Calculated properties

[DFT (PBEsol)] RaS in No. 194: volume = 34.0 Å³/atom
[DFT (PBEsol)] LaHfPd2 in No. 123: volume = 20.5 Å³/atom
[DFT (PBEsol)] HfZrMoGa in No. 99: volume = 18.0 Å³/atom
[PET-OMat-S (machine-learned potential)] LaPd4Zn in No. 65: volume = 18.5 Å³/atom
[DFT (PBEsol)] Ga5AlSb6 in P31m: volume = 28.6 Å³/atom
[r2SCAN+D3(BJ)-ATM] Rb3KI4 in Cmmm, -3% biaxial strain in the (001) plane: volume = 46.2 Å³/atom
[DFT (PBEsol)] CaRhMnSi2 in No. 119: volume = 16.1 Å³/atom
[r2SCAN meta-GGA] Zr2TiSn in No. 123: volume = 20.8 Å³/atom
[r2SCAN meta-GGA] TaIr2Ni in P4/mmm: volume = 14.0 Å³/atom
[LDA+SOC] Sc2RuIn in No. 123: volume = 18.2 Å³/atom [experiment: volume 19.23 Å³/atom (293 K, diffraction)]
[DFT (PBEsol)] PdPtAgIn in No. 139: volume = 16.4 Å³/atom
[r2SCAN meta-GGA] RhPt in P4/mmm: volume = 14.5 Å³/atom
[PET-MAD-S 1.6 (machine-learned potential)] Ga5N4P in No. 160: volume = 12.8 Å³/atom
[DFT (PBEsol)] Ca2MgNAs in P4/mmm: volume = 18.8 Å³/atom
[Stillinger-Weber (force field)] CdHgZn2Te4 in Cm: volume = 31.0 Å³/atom
[r2SCAN meta-GGA] SnPbSi2O8 in No. 12: volume = 10.3 Å³/atom